Calculated properties

rMS-RPBEl gives hexagonal Cs1 Lu1 O2 (space group P6₃/mmc, #194) a CBM effective mass of 0.45 m0. vdW-DF2 predicts that tetragonal B3 C1 Co8 (space group P422, #89) (remark: doubtful) has an atomic volume of 9.3 Å³ per atom. r2SCAN meta-GGA predicts that trigonal C1 Ti1 V1 (space group P3̄m1, #164) (4 + 4 superlattice) has a formation energy from the elements of -0.64 eV per atom. SevenNet-0 (machine-learned potential) gives monoclinic Ag2 K2 S4 Th1 (space group C2/m, #12) (+1.6% uniaxial strain along [100]) a strain energy per atom of 1.045 meV/atom and a uniaxial stress (+ tensile, − compressive) of 0.812 GPa. MACE-MPA-0 (machine-learned potential) predicts that hexagonal Al1 In1 Sc4 (space group P6̄m2, #187) (remark: without LO-TO splitting) has a highest Γ-point phonon frequency of 262 cm^-1. DFT-LDA predicts that CsRbNa2Ti2O6 (space group Amm2) (remark: doubtful: the cell and its end members may not have kept one structure) has an excess enthalpy over a mechanical mixture of Cmcm CsNaTiO₃ and Cmcm RbNaTiO₃ of 1.063 meV/atom. r2SCAN meta-GGA gives trigonal Bi2 Ca1 O6 (space group P3̄1m, #162) an atomic volume of 14.8 Å³ per atom. HSE06 hybrid DFT gives tetragonal Fe1 Hf1 Rh2 (space group P4/mmm, #123) (remark: not the ground state) an atomic volume of 15.2 Å³ per atom. HSE06 hybrid DFT predicts that Fr2CuAgS3O (space group Cm) has a calculated band-gap energy of 1.93 eV. r2SCAN meta-GGA gives triclinic As3 Cu1 Ge1 Pb1 (space group P1, #1) a DOS within ~0.4 eV of EF of 0.176 states/eV per atom, a maximum zone-centre vibrational frequency of the computational cell of 253.7 cm^-1 and an excess enthalpy over a mechanical mixture of Cc CuGe₂As₃ and Cc CuPb₂As₃ of 8.763 meV/atom. DFT (PBEsol) predicts that WMoRu5Ag (space group Amm2) has a calculated band-gap energy of 0.00 eV. PET-OMAD-S (machine-learned potential) predicts that cubic La1 Sc1 Zn2 (space group Fm3̄m, #225) has a wavenumber of the lowest-lying optical phonon at the Brillouin zone centre (negative if imaginary) of 103.6 cm^-1. HSE06+D3(BJ) gives trigonal Ge1 Sc1 Te3 (space group P3̄1m, #162) (on the lattice of ScSiTe3) a calculated direct gap Eg,dir of 1.230 eV. mBEEF gives tetragonal Ga1 Ir2 Zn1 (space group P4/mmm, #123) a DOS within ~0.2 eV of EF of 0.207 states/eV per atom. SCAN gives Hg2SnSiBi4 (space group I-4) (remark: doubtful: it includes the strain energy of another functional's geometry) a formation energy from the elements of 0.18 eV per atom. r2SCAN meta-GGA gives ZnCdSSe (space group Cm) an atomic volume of 24.0 Å³ per atom. MACE-MPA-0 (machine-learned potential) predicts that Cu2GeS2Se (space group Imm2) (-1% biaxial strain in the (001) plane) has an atomic volume of 19.6 Å³ per atom. PET-OMat-S (machine-learned potential) gives tetragonal Sc1 Zr3 (space group P4/mmm, #123) an atomic volume of 23.4 Å³ per atom. vdW-DF-cx gives triclinic Mo1 O6 Sr2 W1 (space group P1̄, #2) a DOS within ~0.2 eV of EF of 0.380 states/eV per atom. DFT (PBEsol) predicts that tetragonal Hf4 N4 Sc1 (space group I4/m, #87) has a wavenumber of the lowest-lying optical phonon at the Brillouin zone centre (negative if imaginary) of 139.2 cm^-1. PBEsol+D3(BJ) predicts that monoclinic Ba3 C8 Sr1 (space group C2, #5) (+5.4% shear strain between [100] and [010]) has a calculated band-gap energy of 2.07 eV. HSE06 hybrid DFT predicts that rhombohedral Ag1 Al4 (space group R3̄m, #166) (+2% uniaxial strain along [11-20], other dimensions held) (remark: without LO-TO splitting) has a highest Γ-point phonon frequency of 321 cm^-1. DFT (PBEsol) predicts that scheelite-type CaWO₄ (at 3 GPa) has an atomic volume of 12.4 Å³ per atom. Measurements on CaWO4 (I41/a) at ambient pressure find a volume of 13.04 Å³/atom (298 K, diffraction). DFT (PBEsol) predicts that trigonal Mg5 Sb4 Sr1 (space group P3̄m1, #164) has a C13 of 23.33 GPa, a C33 of 73.99 GPa, a C44 of 19.45 GPa, a Hill-averaged Poisson ratio of 0.292, a speed of sound (longitudinal, polycrystalline) of 4.117 km/s and a S-wave velocity of the polycrystalline material of 2.232 km/s.